When BaAl2HfO6 in P4/mmm is calculated with DFT (PBE), the computed E_g^dir is 2.534 eV. Experiment gives C (Fd-3m) a volume of 5.67 Å³/atom (303 K, diffraction). We ran DFT-LDA on C in R-3m and found that its volume per atom is 8.8 Å³/atom. We ran HSE03 on Bi₂Sb₂S₃Se₃ in R3m and found that its computed E_g^dir is 0.598 eV. We ran SCAN on CuPt-ordered GaAlAs₂ and found that its computed E_g^dir is 1.152 eV. We ran PBE+U on ZnMn3O7 in R-3 and found that its magnetic moment is 0.82 μB/atom. When RbK₂Mn₂F₇ in I4/mmm is calculated with r2SCAN meta-GGA, the maximum local spin moment is 4.590 μB. We ran HSE06@PBE on AlBN₂ in P3m1 (at 8 GPa) and found that its computed E_g^dir is 6.806 eV. When CuRhP in P6̄2m is calculated with SevenNet-l3i5 (machine-learned potential), the enthalpy of formation is -0.29 eV atom⁻¹. We ran DFT (PBE) on NbOsO₄ in Cmmm (+2% axial strain in the [100] direction) and found that its volume per atom is 11.6 Å³/atom. We ran DFT (PBEsol) on MgZnO2 in C2/m (+1% uniaxial strain along [010]) (remark: without LO-TO splitting) and found that its top zone-centre optical mode is 565 cm⁻¹. As measured, ZnV2O6 (C2) has an optical gap of 2.09 eV (from a Tauc plot for an indirect gap, at an unstated temperature, by diffuse reflectance, on a powder). When ZnV₂O₆ in C2 (at 20 GPa) is calculated with DFT (PBEsol), the computed VBM–CBM gap is 1.86 eV. When PtNiRu2 in C2/m is calculated with PET-OMat-S (machine-learned potential), the Voigt–Reuss–Hill shear modulus is 122.0 GPa, the aggregate Young's modulus Y (VRH) is 316.8 GPa, the Poisson's ratio ν_H in the Hill approximation is 0.298, the longitudinal wave speed c_L in a polycrystal is 5.512 km/s, the isotropic aggregate V_S is 2.957 km/s and the θ_D from elastic constants is 412.2 K. When SnSi₇C₈ in P3m1 (+1.5% axial strain in the [112̄0] direction) is calculated with HSE06@PBE, the computed VBM–CBM gap is 1.37 eV. When Hg₃S₂Te in I4̄m2 is calculated with DFT (PBEsol), the volume per atom is 28.4 Å³/atom. When PtNiSi₂ in Pmn2₁ (ordered, space group Pm, 100% unlike pairs) is calculated with DFT (PBEsol) (remark: doubtful: it includes the strain energy of another functional's geometry), the relative energy E_rel (reference: Pmc21 ordering) is 15.50 meV/atom. When BaCaHf₂O₆ in Amm2 is calculated with DFT (PBE), the computed E_g^dir is 3.961 eV.